We ran PBEsol on CuMg3N8Ti4 [No. 1] (remark: doubtful: it relaxed to a cell whose proportions differ from the given one's by over 8%) and found that its formation enthalpy is -1.25 eV/atom.
We ran PBEsol on Ag2NaS3SeV [No. 8] and found that its formation enthalpy is -0.57 eV/atom.
We ran PBEsol on Ni2Ru7 [Immm] and found that its formation enthalpy is 0.12 eV/atom.
We ran MACE-MPA-0 (machine-learned potential) on Bi4GaIn3 [No. 166] and found that its formation enthalpy is 0.07 eV/atom.
When Ru4Si6Y [No. 121] is calculated with rSCAN (remark: doubtful: it includes the strain energy of another functional's geometry), the formation enthalpy is -0.56 eV/atom.
We ran SevenNet-l3i5 (machine-learned potential) on B4MgMn2W [No. 47] and found that its formation enthalpy is -0.32 eV/atom.
When NbPtTa [No. 129] is calculated with HSE06 (remark: doubtful: it includes the strain energy of another functional's geometry), the formation enthalpy is -0.53 eV/atom.
When PbSn4Te5 [No. 166] is calculated with vdW-DF (remark: doubtful: it includes the strain energy of another functional's geometry), the formation enthalpy is -0.32 eV/atom.
When AgMgPd2 [No. 225] is calculated with PET-OMat-S (machine-learned potential), the formation enthalpy is -0.45 eV/atom.
We ran rMS-RPBEl on Mn6Mo2Si3V [No. 12] (remark: doubtful: it includes the strain energy of another functional's geometry) and found that its formation enthalpy is -0.28 eV/atom.
When Ni2Sn2Sr [No. 139] is calculated with SevenNet-0 (machine-learned potential), the formation enthalpy is -0.42 eV/atom.
When Gd2S2Te [P-3m1] is calculated with PBEsol, the formation enthalpy is -1.92 eV/atom.
We ran HSE06 on Ge2Ru3Si2Zr [No. 6] (remark: doubtful: it includes the strain energy of another functional's geometry) and found that its formation enthalpy is -0.42 eV/atom.
We ran r2SCAN on Cr3MnPt12 [No. 229] and found that its formation enthalpy is -0.38 eV/atom.
We ran PET-MAD-S 1.6 (machine-learned potential) on Ag2SSiTe3Zn [No. 8] and found that its formation enthalpy is -0.29 eV/atom.
We ran PET-OMat-S (machine-learned potential) on CoCu2Pd4Pt2 [No. 44] and found that its formation enthalpy is -0.06 eV/atom.
We ran SevenNet-l3i5+D3(BJ) (machine-learned potential) on C4H4N6O5 [P21/c] and found that its formation enthalpy is -0.21 eV/atom.
We ran HSE06 on Ni8AuInSn2 [P3m1] and found that its formation enthalpy is -0.04 eV/atom.
When Ba2MgSb2 [No. 164] is calculated with HSE06, the formation enthalpy is -0.78 eV/atom.
We ran r2SCAN on Lu2ZnNi2 [Immm] and found that its formation enthalpy is -0.50 eV/atom.
We ran MACE-MPA-0 (machine-learned potential) on Cd2Hg2SeTe3 [No. 156] and found that its formation enthalpy is -0.35 eV/atom.
When Al5ScTi4 [No. 123] is calculated with r2SCAN (remark: doubtful: it includes the strain energy of another functional's geometry), the formation enthalpy is -0.45 eV/atom.
We ran PBEsol on Ni6Zr7 [No. 166] and found that its formation enthalpy is -0.36 eV/atom.
We ran LDA on K2S5 [No. 12] (remark: doubtful: it includes the strain energy of another functional's geometry) and found that its formation enthalpy is -0.68 eV/atom. In experiments on K2S5 (P212121), the formation enthalpy is -469 kJ/mol (at 298 K, from a table of recommended values).
When Hf6Sb2As [P-62m] is calculated with rev-vdW-DF2 (remark: doubtful: it includes the strain energy of another functional's geometry), the formation enthalpy is -0.52 eV/atom.
When Ba6GaIn3Zn2 [No. 71] is calculated with optB88-vdW (remark: doubtful: it includes the strain energy of another functional's geometry), the formation enthalpy is -0.42 eV/atom.
When BeHg3STe3 [No. 160] is calculated with rVV10 (remark: doubtful: it includes the strain energy of another functional's geometry), the formation enthalpy is -0.07 eV/atom.
When MnPd3Cu4 [Immm] is calculated with PBEsol, the formation enthalpy is -0.13 eV/atom.
When Ca2Li2STeF2 [P4mm] is calculated with r2SCAN+rVV10, the formation enthalpy is -2.64 eV/atom.
When Cd3O6Y2 [No. 160] is calculated with r2SCAN, the formation enthalpy is -2.36 eV/atom.
When B4Mn [No. 71] is calculated with PBEsol, the formation enthalpy is -0.32 eV/atom.
We ran OFR2 on Ag4AlSc5 [No. 123] and found that its formation enthalpy is -0.32 eV/atom.